First-principles data

Calculations on wurtzite InN in P63mc with DFT-LDA (remark: doubtful) yield a G_VRH of 55.48 GPa, a Hill-averaged Young's modulus of 147.5 GPa, a C11 of 225.2 GPa, a C12 of 115.6 GPa, a C13 of 94.69 GPa and a C33 of 239.5 GPa. As measured, it has a C12 of 104 GPa (wurtzite, 300 K). As measured, InN (P63mc) has a C11 of 225 GPa (film, grazing-incidence inelastic x-ray scattering), a C13 of 108 GPa (film, grazing-incidence inelastic x-ray scattering) and a C33 of 265 GPa (film, grazing-incidence inelastic x-ray scattering).
Calculations on a freestanding sheet of titanium selenide TiSe2 with hybrid DFT (HSE06) (remark: doubtful: this k-mesh is coarse for a metal) yield a work function of 5.20 eV.
Calculations on cubic perovskite NaTaO3 with DFT-LDA yield a cell length a of 3.925 angstrom, a crystal density of 6.920 g cm⁻³, a mean distance to the closest neighbouring atom of 2.125 angstrom, a shortest Na–X distance (X in the first shell) of 2.775 angstrom and a maximum distance from Na to its first-shell neighbors of 2.775 angstrom. When NaTaO3 (Pm-3m) is measured, a = 3.89 Å (E2_1 (perovskite type), listed as cubic, diffraction). When NaTaO3 (perovskite type, Pnma) is measured, the density is 7.119 g/cm³ (X-ray cell volume).
Calculations on demicheleite-(I) (BiSI) in Pnma with PBE+D3(BJ) yield a calculated energy band gap of 1.73 eV. As measured, it has a band gap of 1.59 eV.
With DFT-LDA, we obtain for ordered Hf1.5Zr1.5C2 in P3m1 (on the lattice of Hf3Ti3C4) a calculated energy band gap of 0.00 eV.
With DFT (r2SCAN), we obtain for ordered Sn0.25Si0.25Ge0.5 in I-42d (-3% biaxial strain in the (001) plane) an average electron effective mass of 0.25 m_e.
With DFT (PBE), we obtain for Li3PS2Se2 in P21 a crystal density of 2.603 g cm⁻³, a mean distance to the closest neighbouring atom of 2.265 angstrom, a cell length a of 6.388 angstrom, a b lattice parameter of 8.481 angstrom, a c of 6.450 angstrom and a β (conventional cell) of 90.73 deg.
With PBE+D3, we obtain for PbHgSSe in Pmm2 (at 1.5 GPa) (remark: doubtful) a volume of 24.5 A^3/atom.
Calculations on ordered Ga0.5Al0.5N in P3m1 (+1% biaxial strain in the (0001) plane) with DFT (PBE) yield a volume of 11.4 A^3/atom.
With PET-OMat-S (machine-learned potential), we obtain for the manganese platinum sulfide MnPtS2 in C2/m a formation energy per atom of -0.37 eV per atom.
Calculations on PtCu5 intermetallic in C2/m with PBE+rVV10L yield a density of states at the Fermi level of 0.357 states/eV per atom.
With rSCAN, we obtain for Se2MoO9 in Cmmm (remark: doubtful: it includes the strain energy of another functional's geometry) a formation energy per atom of -0.73 eV per atom.
Calculations on the cobalt hafnium zirconium silicide Co4HfZrSi4 in Cmmm (-3% uniaxial strain along [010]) with DFT (PBE) yield a cell length a of 5.334 angstrom, a b lattice parameter of 9.347 angstrom, a c of 5.335 angstrom, a crystal density of 7.713 g cm⁻³, a mean distance to the closest neighbouring atom of 2.363 angstrom and a shortest Zr–X distance (X in the first shell) of 2.904 angstrom.
With DFT (r2SCAN), we obtain for HfTi2VO8 in Pm (+2.4% uniaxial strain along [100], other dimensions held) a net magnetic moment μ of 0.08 μB/atom.
Calculations on HfW2Ti5C8 in C2/m with DFT (r2SCAN) yield a volume of 10.5 A^3/atom.
With DFT (PBE), we obtain for beta-Pd3Mg a lowest optical-branch frequency at the BZ center (negative for an imaginary mode) of 129.4 1/cm.